Simulation summary

When ZnBaF4 (Cmc21, orthorhombic) is calculated with revPBE (remark: of the electrons alone, at long wavelengths), the refractive index is 1.56 and the birefringence is 0.0420. In experiments on it, the refractive index is 1.499 (at 1060 nm, least principal value).
We ran PBEsol on D022 TiAl3 (I4/mmm) and found that its volume is 15.6 Å³/atom.
We ran vdW-DF3-opt2 on In3Gd (Pm-3m, cubic) and found that its formation energy is -0.47 eV/atom.
We ran r2SCANh on inverse spinel Fe2NiO4 (Imma, orthorhombic) and found that its isotropic shear modulus is 78.3 GPa, its isotropic Young's modulus is 208 GPa and its isotropic Poisson's ratio is 0.331. In experiments on Fe2NiO4 (Fd-3m), the shear modulus is 73.4 GPa (polycrystal, 298 K), the Young's modulus is 180 GPa and the Poisson's ratio is 0.327 (polycrystal, 298 K).
When spinel-type K2HgC4N4 is calculated with B3LYP, the formation energy is -0.05 eV/atom. In experiments on it, the formation enthalpy is -32.2 kJ/mol, or -0.0303 eV/atom.
We ran vdW-DF3-opt2 on scheelite SrWO4 (I41/a) and found that its volume is 14.6 Å³/atom.
When Mo2K2O7 (P-1, triclinic) is calculated with r2SCAN+D3, the electronic permittivity is 3.22.
We ran r2SCAN+rVV10 on CsCl-type IrLu and found that its cohesive energy is 7.10 eV per atom.
When FeLuO3 orthoferrite is calculated with r2SCAN+U, the formation energy is -2.84 eV/atom.
When beta-BiKSe2 is calculated with PBE+D3, the formation energy is -0.83 eV/atom.
When Nb3CuO8 (P21/c, monoclinic) is calculated with r2SCAN+rVV10, the volume is 11.4 Å³/atom. When it is measured, the volume is 11.67 Å³/atom (diffraction).
When L21 GaHfNi2 is calculated with r2SCAN+rVV10, the lattice constant a is 6.003 Å. Experiment gives GaHfNi2 (Fm-3m) a = 6.045 Å (diffraction).
When orthorhombic K3SbS4 is calculated with optB88-vdW (remark: without LO-TO splitting), the highest zone-center phonon is 352 cm-1. In the lab, K3SbS4 (Cmc21) shows a highest zone-centre phonon of 390 cm⁻¹ (powder, Raman).
We ran optB86b-vdW on rutile MnF2 (P42/mnm) (remark: in its own antiferromagnetic order) and found that its magnetic moment is 0.00 μB/atom.
When rock-salt SrO (Fm-3m, cubic) is calculated with rVV10, the lattice constant a is 5.197 Å. When SrO (Fm-3m) is measured, a = 5.14 Å (rock salt, 298 K).
We ran vdW-DF3-opt2 on Cs2Hg6S7 (P42nm) and found that its volume is 27.6 Å³/atom. As measured, Cs2Hg6S7 (P42nm) has a volume of 27.62 Å³/atom (215 K, diffraction).
We ran r2SCAN+rVV10, corrected for spin-orbit coupling on sigma-AlTa2 (P42/mnm, tetragonal) and found that its formation energy is -0.30 eV/atom. In experiments on it, the formation enthalpy is -34.2 kJ/mol (298 K, Knudsen effusion mass spectrometry).
We ran HSEsol on Be2C (Fm-3m) and found that its calculated band gap is 1.88 eV.
When TaYSr2O6 (P21/c, monoclinic) (geometry from r2SCAN plus rVV10 nonlocal correlation) is calculated with r2SCAN (remark: of the electrons alone, at long wavelengths), the refractive index is 2.01 and the birefringence is 0.0103.
When B1 PbSe is calculated with r2SCAN, the electronic permittivity is 17.1. Experiment gives it an electronic permittivity of 23 (rocksalt, 300 K).
When KFeO2 (Pbca) is calculated with r2SCAN+U, the spin moment of Fe is 3.68 μB. In the lab, it shows an ordered moment of 3.91 μB (for Fe, neutron powder diffraction).
When NaCl-type LaP is calculated with LDA, the formation energy is -1.55 eV/atom. Experiment gives it a formation enthalpy of -72.2 kcal/mol, or -1.57 eV/atom (NaCl type).
We ran vdW-DF2 on D022 Ni3V and found that its volume is 12.0 Å³/atom. When Ni3V (I4/mmm) is measured, the volume is 11.31 Å³/atom (diffraction).
When wurtzite AlN is calculated with r2SCAN+rVV10 (remark: without LO-TO splitting), the highest zone-center phonon is 742 cm-1. Experimentally, AlN (F-43m) has a highest zone-centre phonon of 646 cm⁻¹ (film, infrared spectroscopic ellipsometry).
When PbB4O7 (Pmn21, orthorhombic) is calculated with LDA, the calculated least direct gap is 4.87 eV.
When α-Al2O3 (R-3c, rhombohedral) (based on the r2SCAN crystal structure) is calculated with r2SCANh, the calculated band gap is 8.06 eV. In the lab, Al2O3 (R-3c) shows a band gap of 8.7 eV (α, single crystal).
When ZnBaOS (Cmcm, orthorhombic) is calculated with optB86b-vdW, the lattice constant a is 3.941 Å, the lattice constant b is 12.853 Å and the lattice constant c is 6.091 Å. As measured, it has a = 3.962, b = 12.854, c = 6.117 Å (240 K, diffraction, on the paper's own axes).
When lawsonite (CaAl2Si2O7(OH)2·H2O) (Cmcm, orthorhombic) is calculated with PBE0, the calculated band gap is 7.94 eV.
We ran TASK on cubic SnBaO3 (Pm-3m, cubic) (based on the r2SCAN crystal structure) and found that its calculated band gap is 2.30 eV. Measurements on it find a band gap of 2.99 eV (cubic perovskite, single crystal, 298 K, indirect, melt-grown, undoped, optical absorption).
When cerussite (PbCO3) (Pnma, orthorhombic) is calculated with r2SCAN+rVV10, the calculated least direct gap is 3.71 eV. Measurements on it find a band gap of 4.4 eV.
When NaCl-type ThS is calculated with HSEsol, the volume is 22.6 Å³/atom. In experiments on it, the volume is 22.93 Å³/atom (diffraction).
When PdZr (Cmcm, orthorhombic) is calculated with BLYP, the volume is 20.1 Å³/atom.